Computed values

Task: estimate the GGA-PBEsol result for LiNbO3-type zinc tin trioxide.
Answer: unit cell dimension a 5.283 Å, lattice parameter c 14.01 Å, density 6.829 g/cc and mean NN distance 2.006 Å
Experiment gives it a = 5.262, c = 14.003 Å (powder).

Q: What does SevenNet-l3i5 (machine-learned potential) give for Hf2V2Si3Ge (Pm) (remark: without LO-TO splitting)?
A: The highest Γ-point phonon frequency is 452 1/cm.

Task: estimate the PBE+D3(BJ) result for Pb₄C₃Ge (P-4m2).
Answer: DOS within ~0.2 eV of E_F 0.186 states/eV per atom

Task: estimate the WC result for Mg₄GeSiO₈ (P3m1) (uniaxial strain ∥ [0001]: -1.6%).
Answer: CBM effective mass 0.41 mₑ

Task: estimate the CHGNet 0.3.0+D3(BJ) (machine-learned potential) result for wurtzite cadmium(II) sulfide (+1% (0001) biaxial strain).
Answer: lowest zone-center optical phonon frequency (negative if imaginary) 46.40 1/cm

Task: estimate the r²SCAN result for Na₂Mn₃BiO₈ (R-3m).
Answer: maximum local spin moment 3.790 Bohr magnetons

Task: estimate the PET-OMAD-S (machine-learned potential) result for TaNbN₂ (Pm) (+2% (001) biaxial strain).
Answer: volume 11.0 Å³ per atom

Task: estimate the rigid-ion Morse (force field) result for tetragonal barium titanium oxide (-0.5% (100) biaxial strain) (remark: doubtful).
Answer: volume 12.8 Å³ per atom
Experiment gives unstrained BaTiO3 (P4mm) a volume of 12.85 Å³/atom (diffraction).

Q: What does GGA-PBEsol give for SnSiO₄ (C2/m) (+2% (100) biaxial strain)?
A: The longest Sn–X distance (X = first-shell neighbor) is 1.942 Å and the out-of-plane strain ε_⊥ for the (100) orientation is -1.282 %.

Q: What does GGA-PBEsol give for Ga₂AlSb₃ (Cc)?
A: The volume is 28.7 Å³ per atom.

Task: estimate the rSCAN result for purple plague (gold dialuminide) (Fm-3m).
Answer: DOS within ~0.2 eV of E_F 0.291 states/eV per atom and average Fermi velocity 11.34 10⁵ m/s

Task: estimate the GW (G0W0@LDA) result for zinc-blende ZnS (F-43m) (+1% biaxial strain in the (111) plane).
Answer: computed band gap E_g 3.03 eV
When unstrained ZnS (sphalerite, F-43m) is measured, the band gap is 3.6 eV.

Q: What does GGA-PBEsol give for Pb7SeTe6 (C2/m) (+0.8% biaxial strain in the (001) plane)?
A: The unit cell dimension a is 19.87 Å, the lattice constant b is 4.558 Å, the lattice parameter c is 10.99 Å, the density is 8.259 g/cc, the mean NN distance is 3.173 Å and the shortest Pb–neighbor distance in the first coordination shell is 3.102 Å.

Q: What does GGA-PBEsol give for Ru₂NiGe₂Si (P3m1) (at 9 gigapascals)?
A: The unit cell dimension a is 4.118 Å, the lattice parameter c is 5.091 Å, the density is 9.642 g/cc, the mean NN distance is 2.475 Å, the shortest Ge–neighbor distance in the first coordination shell is 2.456 Å and the longest Ge–X distance (X = first-shell neighbor) is 2.969 Å.

Task: estimate the DFT-LDA result for 3C-carborundum (uniaxial strain ∥ [001]: +1.2%).
Answer: computed band gap E_g 1.24 eV
Experiment gives unstrained SiC (β (cubic, diamond-type), F-43m) a band gap of 2.2 eV.

Q: What does DFT-LDA give for InSc₂AlO₆ (R3)?
A: The volume is 10.6 Å³ per atom.

Q: What does HSE06@PBE give for elpasolite (dipotassium sodium aluminum hexafluoride)?
A: The computed minimum direct energy gap is 9.085 eV.

Task: estimate the WC result for ZrCrN2 (P4/mmm).
Answer: DOS within ~0.2 eV of E_F 0.367 states/eV per atom, average Fermi velocity 5.513 10⁵ m/s, spin polarization near the Fermi level 25.16 % and maximum local spin moment 2.688 Bohr magnetons

Q: What does r²SCAN give for GeBiSb₃Se₇ (P3m1)?
A: The computed band gap E_g is 0.34 eV.

Task: estimate the GW (G0W0@PBE) result for lithium hexafluoroarsenate(V) (R-3) (uniaxial strain ∥ [11-20]: -3%).
Answer: computed minimum direct energy gap 9.989 eV

Task: estimate the GGA-PBE result for Hf4Mo2BN (P-3m1) (at 16 GPa).
Answer: volume 14.8 Å³ per atom

Task: estimate the PET-OMat-S+D3(BJ) (machine-learned potential) result for InGaAl₂P₄ (R3m) (uniaxial strain ∥ [0001]: +1.5%).
Answer: volume 21.6 Å³ per atom

Q: What does DFT-LDA give for PbGeO2 (Cmc21)?
A: The computed band gap E_g is 1.50 eV.

Task: estimate the r²SCAN result for MoMnHgAl₉ (P-6m2).
Answer: DOS within ~0.4 eV of E_F 0.543 states/eV per atom